Simulation summary

When L12-ordered CoPt3 (-1.5% (001) biaxial strain) is calculated with DFT (r2SCAN), the net magnetic moment is 0.77 μB/atom. When unstrained Co0.25Pt0.75 (Pm-3m) is measured, the saturation moment per atom is 0.61 μB.
We ran PBEsol+SOC on orthorhombic copper germanate (uniaxial [010] strain of -1.5%, laterally clamped) (remark: not the ground state) and found that its calculated band gap is 0.00 eV. As measured, unstrained CuGeO3 (orthorhombic chain germanate, Pmma) has a band gap of 3.5 eV (optical absorption).
When vacancy-ordered double perovskite cesium zirconium bromide is calculated with GW (G0W0@r2SCAN), the calculated band gap is 5.19 eV. As measured, Cs2ZrBr6 (Fm-3m) has an optical gap of 3.76 eV (nanostructure, UV-visible absorption onset).
When KScTe2 (P63/mmc) is calculated with BEEF-vdW, the volume is 33.8 Å³/atom.
We ran DFT (r2SCAN) on NiAl2 (Fm-3m) and found that its lowest optical phonon at the zone centre (negative if imaginary) is 278.6 cm⁻¹.
We ran PBEsol+D3(BJ) on Zn2Sb2O7 (#12) and found that its mean electronic relative permittivity is 3.947 and its long-wavelength refractive index (mean over directions) is 1.987.
We ran SOGGA on SrMgZn2Ge2 (P-3m1) (-0.8% biaxial strain in the (0001) plane) and found that its density of states within about 0.2 eV of the Fermi level is 0.211 states/eV per atom, its energy relative to the unstrained cell is 0.920 meV/atom and its mean in-plane stress, positive in tension is -1.109 GPa.
When Mg6HfO8 (#225) is calculated with LDA+U, the calculated band gap is 4.68 eV.
We ran DFT (LDA) on CuPt3 (#47) and found that its volume is 13.9 Å³/atom.
We ran hybrid DFT (HSE06) on CsTlGeCl5Br (#44) and found that its calculated band gap is 2.91 eV.
We ran HSE06+D3(BJ) on HRhTe2 (#31) and found that its volume is 20.1 Å³/atom.
We ran DFT (PBEsol) on Ga3AsP2 (Cmc21) and found that its lowest optical phonon at the zone centre (negative if imaginary) is 59.64 cm⁻¹, its mean lattice thermal conductivity at 300 K is 35.60 W/(m K) and its mean lattice thermal conductivity at 300 K with a single isotope of each element is 36.58 W/(m K).
We ran HSEsol on GaAlB2N4 (#38) and found that its calculated smallest direct gap is 4.388 eV.
We ran DD-r2SCANH on Ag2GaBSe2S2 (#5) and found that its calculated band gap is 2.56 eV.
We ran r2SCAN+SOC on ZrCoNiSi2 (I-4m2) and found that its density of states within about 0.2 eV of the Fermi level is 0.393 states/eV per atom, its largest spin moment on one atom is 0.971 μB and its largest orbital moment on one atom, in size is 0.037 μB.
When HfPd2O6 (#162) is calculated with vdW-DF-cx, the hole mass (harmonic mean over directions) is 1.409 m_e.